Calculated properties

vdW-DF2 predicts that V2AlC MAX phase in P6_3/mmc, hexagonal has a density of states within about 0.2 eV of the Fermi level of 0.635 states/eV per atom.
PBEsol predicts that Mg6TiO8 in Fm-3m, cubic has a median energy of the optical transitions of 9.040 eV.
PBEsol predicts that Fe6GaTl in P4/mmm, tetragonal ((001) plane strained biaxially by +0.75%) has a magnetic moment of 1.75 μB per atom.
PET-OMat-S (machine-learned potential) gives Ba2MnVO6 in Fm-3m, cubic (pressure: 10 GPa) a volume of 12.2 Å³ per atom.
optB88-vdW predicts that Nb3Ir3Ge2Si in P-62m, hexagonal has a calculated band gap of 0.00 eV.
PBEsol predicts that Rb2LaSbTe3S in Pm has a volume of 35.9 Å³ per atom.
PBEsol predicts that Rb2Na2Pb4SbAs3 in Cm, monoclinic ((001) plane strained biaxially by +1%) has an energy relative to the unstrained cell of 0.849 meV/atom and a mean in-plane stress, positive in tension of 0.413 GPa.
PBEsol predicts that Zn3STe2 in C222, orthorhombic ((001) plane strained biaxially by -1.5%) has an energy relative to the unstrained cell of 3.078 meV/atom and a mean in-plane stress, positive in tension of -1.474 GPa.
r2SCAN predicts that LaYTa2O8 in I-4 has a volume of 13.2 Å³ per atom.
PBEsol gives 1T-LiTiS2 a formation energy of -1.53 eV per atom.
LDA gives SrAl2SnO6 in P-3m1 a calculated band gap of 1.41 eV.
revM11 predicts that AgFeClBr3 in P1 has a magnetic moment of 0.00 μB per atom.
PBEsol0 gives Sn4Ge2S3Te3 in P3m1, trigonal a calculated smallest direct gap of 0.974 eV.
rev-vdW-DF2 predicts that Zr3TiTe8 in C2/m has a lattice constant a of 27.30 Å, a lattice constant b of 3.889 Å, a lattice constant c of 6.751 Å, a density of 6.417 g/cm³, a mean distance to the nearest neighbour of 2.856 Å and a β of the conventional cell of 104.2 °.
r2SCAN+D3(BJ) gives LuLiSn2 in P4/nmm, tetragonal (cell parameters taken from LuZnSn2) a calculated band gap of 0.00 eV.
HSE12 gives BaMoSe3 in Pm-3m, cubic a volume of 25.0 Å³ per atom.
PBEsol predicts that Ir8Ag in I4/mmm, tetragonal has a volume of 14.3 Å³ per atom.
MACE-MPA-0 (machine-learned potential) gives Rh7Co in I4/mmm, tetragonal a bulk modulus of 276 GPa.
HSE06 predicts that ScMnGe in Pnma, orthorhombic (remark: not the ground state) has a formation energy of -0.65 eV per atom.
PET-OMat-S (machine-learned potential) gives MnB4 in Pnnm a volume of 7.2 Å³ per atom. Experiment gives MnB4 (C2/m) a volume of 7.33 Å³/atom (diffraction).
HSE06 gives Cs2LiRhF6 in P-3m1, trigonal a calculated smallest direct gap of 4.800 eV.
PET-OMat-S (machine-learned potential) predicts that hexagonal Laves phase Mn2Co3Ge in P63/mmc (-1.5% biaxial strain in the (11-20) plane) has an energy relative to the unstrained cell of 3.482 meV/atom and a mean in-plane stress, positive in tension of -3.095 GPa.
LDA gives TiNbZn4 in F-43m, cubic a density of states within about 0.2 eV of the Fermi level of 1.138 states/eV per atom.
MACE-MPA-0 (machine-learned potential) predicts that Ca2MgAg4Al3 in P-4m2 has an elastic constant C44 of 19.51 GPa, a Poisson's ratio (Hill average) of 0.372, a longitudinal speed of sound in a polycrystal of 3.976 km/s, a transverse speed of sound in a polycrystal of 1.797 km/s and an elastic Debye temperature of 216.4 K.